Simulation summary

Nb4PbC2 (R-3m) / r²SCAN / V/N 15.5 Å³/atom
In3BN2P2 (P3m1), at 3 GPa / AM05 / V/N 16.7 Å³/atom
W2Ru5Ni (Amm2) / PET-MAD-S 1.6 (machine-learned potential) / V/N 13.6 Å³/atom
In2Ga3Al3As8 (P3m1), -2.4% biaxial strain in the (10-10) plane / r²SCAN / V/N 23.4 Å³/atom
Ca4CoSe5 (R-3m) / GGA-PBEsol / V/N 22.6 Å³/atom
ordered K0.5Rb0.5UO3 (Fm-3m), +3% uniaxial strain along [111] / r²SCAN / V/N 16.2 Å³/atom
Ti5MoFe6 (Immm), +2.4% uniaxial strain along [100] / EAM (force field) / V/N 14.1 Å³/atom
PbWO4 (I41/amd) / LAK / V/N 17.6 Å³/atom [lab value: PbWO4 (I41/a): volume = 15.28 Å³/atom (diffraction)]
Ca2OSe (P4/nmm) / r²SCAN / V/N 20.8 Å³/atom
Nb4RuAlC2 (P-6m2) / GGA-PBEsol / V/N 13.9 Å³/atom
Pb3HgS4 (P-43m) / SCAN / V/N 32.9 Å³/atom
BaAuZn2Ga (I4mm) / r²SCAN / V/N 22.2 Å³/atom
C28H16N2 (C2/c) / r2SCAN+D3(BJ)-ATM / V/N 10.1 Å³/atom [lab value: volume = 10.38 Å³/atom (190 K, diffraction)]
C7H4Br2O (P21/m) / rVV10 / V/N 12.6 Å³/atom [lab value: volume = 12.96 Å³/atom (123 K, diffraction)]
LuTaSe4 (P2/c), at 0.5 GPa / GGA-PBEsol / V/N 23.5 Å³/atom
ordered MnSe0.5S0.25Te0.25 (I-42m) / GGA-PBEsol (remark: not the ground state) / V/N 24.7 Å³/atom
Ag3SO4F (P-43m), -3.6% biaxial strain in the (001) plane / HSE / V/N 14.1 Å³/atom
PbAt2 (P63mc) / r2SCAN+rVV10 / V/N 44.8 Å³/atom
Co5GaAs (P4/mmm) / rVV10 / V/N 12.5 Å³/atom
NiPt5Zn4 (P4/mmm) / r2SCAN+rVV10 / V/N 13.8 Å³/atom
Pb3SnCd2Te6 (P-3m1), P-3m1 order with 17% unlike pairs / MACE-MPA-0 (machine-learned potential) / V/N 32.6 Å³/atom
MoPd4Ag (Pmmm), -1.2% biaxial strain in the (010) plane / EAM (force field) / V/N 15.5 Å³/atom
Sc2AsSe (Pmmn) / r²SCAN / V/N 20.5 Å³/atom
AsS2 (R-3m) / optB86b-vdW / V/N 20.3 Å³/atom
Cr2Mn (C2/m), -1.5% biaxial strain in the (010) plane / r²SCAN / V/N 10.8 Å³/atom
V3C (Pmmn) / GFN1-xTB (tight binding) / V/N 11.7 Å³/atom
Rb5CuBiAs (R3m) / r²SCAN / V/N 38.4 Å³/atom
In3Ga4BSb8 (P3m1), +2.4% uniaxial strain along [11-20] / r²SCAN / V/N 30.2 Å³/atom
ordered Zn0.4Cd0.6S0.6Se0.4 (Imm2) / HSE / V/N 24.4 Å³/atom
Pt5Ag (P4/mmm), +1.6% biaxial strain in the (100) plane / EAM (force field) / V/N 15.5 Å³/atom
Fe6PtNi (I4/mmm) / EAM (force field) / V/N 11.7 Å³/atom
Ni2Cu3 (P-3m1) / r²SCAN / V/N 12.4 Å³/atom